Calculated properties

PET-OMat-S (machine-learned potential) predicts that CaAl2Si2-type BaMg2As2 [P-3m1] has a volume per atom of 27.6 A^3/atom.
Measurements on LaTe (Fm-3m) find a volume of 33.11 Å³/atom (diffraction). LDA predicts that rock-salt lanthanum monotelluride [Fm3̄m, #225] has a volume per atom of 31.8 A^3/atom.
Experiment gives unstrained CaO (Fm-3m) a volume of 13.92 Å³/atom (300 K, diffraction). PET-MAD-S 1.6+D3(BJ) (machine-learned potential) gives rock-salt burnt lime (uniaxial [111] strain of +0.8%) a volume per atom of 13.7 A^3/atom.
SevenNet-l3i5 (machine-learned potential) gives Ti2AlC MAX phase [P63/mmc] a volume per atom of 14.0 A^3/atom.
PBEsol predicts that K2HF [P4/mmm] has a volume per atom of 19.6 A^3/atom.
MACE-MPA-0 (machine-learned potential) gives ScCu₂ [I4/mmm, #139] a volume per atom of 15.2 A^3/atom.
r2SCAN predicts that Nb₄Al₂CN [P3̄m1, #164] has a volume per atom of 14.2 A^3/atom.
Experimentally, unstrained NbN (P63/mmc) has a volume of 10.55 Å³/atom (diffraction). PBE gives anti-NiAs-type niobium(III) nitride ((0001) plane strained biaxially by -1%) a volume per atom of 10.7 A^3/atom.
Experiment gives OsAs2 (Pnnm) a volume of 16.66 Å³/atom (298 K, diffraction). PBEsol predicts that marcasite-type OsAs₂ has a volume per atom of 16.9 A^3/atom.
PET-OMAD-S (machine-learned potential) predicts that ZrHfC2 [P-6m2] has a volume per atom of 12.4 A^3/atom.
As measured, Cs2SnI6 (Fm-3m) has a volume of 43.67 Å³/atom (293 K, diffraction). r2SCAN gives dicesium tin hexaiodide double perovskite a volume per atom of 46.1 A^3/atom.
Measurements on CdSe (P63mc) find a volume of 28.05 Å³/atom (diffraction). PBEsol predicts that zinc-blende CdSe [F-43m] has a volume per atom of 28.2 A^3/atom.